Hf2CaSrO6 [Imm2, #44] | LDA | formation energy from the elements: -3.81 eV/atom
TlI, isolated sheet, +2% in-plane biaxial strain | LDA | ionization energy: 5.42 eV
Sn3ZnO4 [P4mm, #99], at 0.5 gigapascals | LDA | calculated VBM–CBM gap: 1.06 eV
GaTiSb [Fdd2, #43], (010) plane strained biaxially by +0.8% | MACE-MPA-0 (machine-learned potential) | volume: 18.3 Å^3/atom
BiSbI6, isolated sheet, -1% uniaxial strain along the shortest lattice vector | LDA (remark: doubtful) | hole effective mass (harmonic mean over directions): 1.448 m₀
CaCu5-type Co5Th | optB86b-vdW (remark: doubtful: it includes the strain energy of another functional's geometry) | formation energy from the elements: -0.14 eV/atom; vs measured: formation enthalpy = -102 kJ/mol (high-temperature direct synthesis calorimetry)
MgSiO3 [R3c] | rigid-ion Morse (force field) | incompressibility: 208 GPa; vs measured: MgSiO3 (ilmenite): bulk modulus = 212 GPa (isothermal)
GaNiPdCu [F-43m, #216] | LDA | near-Fermi-level density of states (DOS, window half-width ≈ 0.2 eV): 0.544 states/eV per atom | mean Fermi velocity ⟨vF⟩: 5.537 10⁵ m/s